First-principles data

formula  space group  case  method  remark  result  measured
Cu₂In₃TlCl₄Br₄  #38  -  PET-OMAD-S (machine-learned potential)  -  bulk modulus B 33 GPa  -
Pb₂GaLiO₆  #162  lead-site antimony (SbPb), sublattice concentration 1/6  PET-MAD-S 1.6+D3(BJ) (machine-learned potential)  -  substitutional energy -3.42 eV  -
CoZr₂Hf  #36  -  r2SCAN meta-GGA  -  formation energy from the elements -0.15 eV/atom  -
Zn₅Ir₄(110) slab  #139  5.6-Å-thick slab  r2SCAN meta-GGA  -  workfunction 5.24 eV  -
AlAgMg₂S₄  #121  -  r2SCAN+rVV10  -  hole conductivity effective mass (directional harmonic mean) 1.726 m_e  -
VNb₂TaN₄  #156  neutral vacant niobium site (Va_Nb) (site 2 of 2), 32-atom simulation cell, with respect to the elemental phases  optB88-vdW  doubtful: it includes the strain energy of another functional's geometry  formation energy 3.53 eV  -
La6P3As2Bi  C2/m  neutral P-on-As antisite, 36-atom cell  DFT (PBEsol)  -  calculated E_LUMO − E_HOMO 0.000 eV  -
Cr2Hf2C3  C2/m  (001) surface, 9.7 Å film  r2SCAN meta-GGA  doubtful  calculated band gap 0.00 eV  -
AlWO₄(010) slab  #14  9.0-Å-thick slab  PET-OMAD-S (machine-learned potential)  -  surface energy 1.21 J m-2  -
Cs2Rb4Au6Sb3As  Pm  -  N12  doubtful  hole conductivity effective mass (directional harmonic mean) 0.505 m_e  -
Ag2TlAsS4  I222  (010) surface, 6.8 Å film  SCAN+rVV10  -  EA 3.89 eV  -
ZrScSi  #189  neutral zirconium-on-silicon antisite (ZrSi) (next to 6 Sc and 3 Zr), periodic cell with 27 atoms  DFT (PBEsol)  -  DOS near E_F (about ±0.4 eV) 0.946 states/eV per atom  -
Ag₂Au₅(001) slab  #15  11.2-Å-thick slab  rev-vdW-DF2  -  DOS near E_F (about ±0.2 eV) 0.290 states/eV per atom  -
ordered Ga₀.₈Al₀.₂Sb  #82  -  TASK  -  hole conductivity effective mass (directional harmonic mean) 0.120 m_e  -
CaC2-type YC₂  -  carbon-site sulfur (SC), 10% S doping  HISS  -  DOS near E_F (about ±0.4 eV) 0.167 states/eV per atom  -
WFe4Zn  F-43m  Mn substituting for Fe, 1 in 16  r2SCAN meta-GGA  -  substitutional energy 0.06 eV  -
Pt2NiCuAl6  Cm  -  r2SCAN meta-GGA  -  DOS near E_F (about ±0.2 eV) 0.200 states/eV per atom  -
α-quartz SiO2  P3221  Se substituting for Si, 1 in 9  HSE06 hybrid DFT  -  calculated widest gap in the density of states around E_F 5.549 eV; calculated E_LUMO − E_HOMO 5.549 eV  undoped SiO2 (quartz, P3121): band gap 9.0 eV (approximate)
Sc₄GeC₂Bi  #187  carbon-site boron (BC), sublattice concentration 1/8  r2SCAN meta-GGA  doubtful: the cells may differ in a second way, such as a distortion that only some of them made, so their differences needn't come from the stated change  substitutional energy 1.58 eV  -
Lu₂Y₂S₃O₄  #38  -  MACE-MPA-0 (machine-learned potential)  -  transverse elastic wave velocity in the polycrystal 2.427 km/s; θ_D from elastic constants 316.5 K  -
BiTlNaRb(112̄0) slab  #160  10.6-Å-thick slab  TM  doubtful: it includes the strain energy of another functional's geometry  surface energy 0.31 J m-2  -
In2Te3  R-3c  -  r2SCAN meta-GGA  -  cell volume per atom 32.8 Å3/atom  In2Te3 (F-43m): volume 35.18 Å³/atom (diffraction)
MoTi₂Sb(110) slab  #123  4.8-Å-thick slab  HISS  -  calculated band gap 0.00 eV  -
ordered Zr₀.₇₅Ti₀.₂₅Te₂  #166  ultrathin sheet, 1 layer thick  HSE06+D3(BJ)  doubtful  DOS near E_F (about ±0.2 eV) 0.145 states/eV per atom  -
Sn2S2TeSe  Pmc21  -  r2SCAN+D3(BJ)  -  formation energy from the elements -0.40 eV/atom  -
LaSrAsS  #160  -  r2SCAN meta-GGA  -  formation energy from the elements -2.09 eV/atom  -
half-Heusler RhThSb(110) slab  -  7.0-Å-thick slab  HSEsol  -  calculated E_g^dir 0.269 eV  -
CuAu-ordered AlCuSe₂  #115  -  PBEsol+SOC  -  calculated widest gap in the density of states around E_F 0.961 eV; calculated E_LUMO − E_HOMO 0.961 eV  AlCuSe2 (I-42d): band gap 2.74 eV (single crystal, 77 K, photoreflectance A exciton)
AlCuPt₄Co₂(010) slab  #8  5.4-Å-thick slab  HSE06 hybrid DFT  -  magnetic moment per atom 0.63 μ_B/atom  -
Ni₄Cr(001) slab  #87  3.4-Å-thick slab  MEAM (force field)  -  surface energy 1.93 J m-2  -
Na10Pd5S9O  P1  middle pair  HSE06 hybrid DFT  -  minimum distance between the two oxygen atoms 3.236 Å  -
InAuY(101̄0) slab  #189  19.8-Å-thick slab  DFT-LDA  -  DOS near E_F (about ±0.2 eV) 0.606 states/eV per atom  -